First-principles data

Compound, Space group, System, Method, Calculated lowest direct band-gap energy E_dir [eV], experimental value
MgZn3O4, Amm2, -2.4% biaxial strain in the (010) plane, PBE+D3(BJ), 1.296, "Mg0.25Zn0.75O (alloy, wurtzite, P63mc): band gap 3.8 eV (film, 300 K, optical absorption)"
rocksalt ScN, -, +2.25% shear strain between [001] and [110], HSE06 hybrid DFT, 1.943, "unstrained ScN (rock-salt, Fm-3m): smallest direct gap 2.1 eV"
GaB3N2As2, Pmm2, at 4 GPa, HSEsol, 1.440, -
Cd4BeZnSe2Te4, P3m1, -, HSE06@PBE, 1.095, -
ScAl3O6, P-3m1, -3% biaxial strain in the (0001) plane, DFT (PBE), 4.697, -
LiCl, P6_3mc, +3% shear strain between [0001] and [11-20], HSE06@PBE, 7.276, "unstrained LiCl (NaCl structure, Fm-3m): band gap 9.4 eV"
KAlHf2S5O, Amm2, -, HSE06@PBE, 2.330, -
GaAl2B3N6, Amm2, -, HSE06@PBE, 3.638, -